{"compound": "FeNiB", "space_group": "Fmmm", "system": "(100)-plane biaxial strain: -1%", "method": "MACE-MPA-0 (machine-learned potential)", "V/N [A^3/atom]": 8.8}
{"compound": "PbTiO3", "space_group": "P4mm", "system": "(100)-plane biaxial strain: +1.2%", "measured": "unstrained PbTiO3 (P4mm): volume 12.66 Å³/atom (90 K, diffraction)", "method": "WC", "V/N [A^3/atom]": 12.5}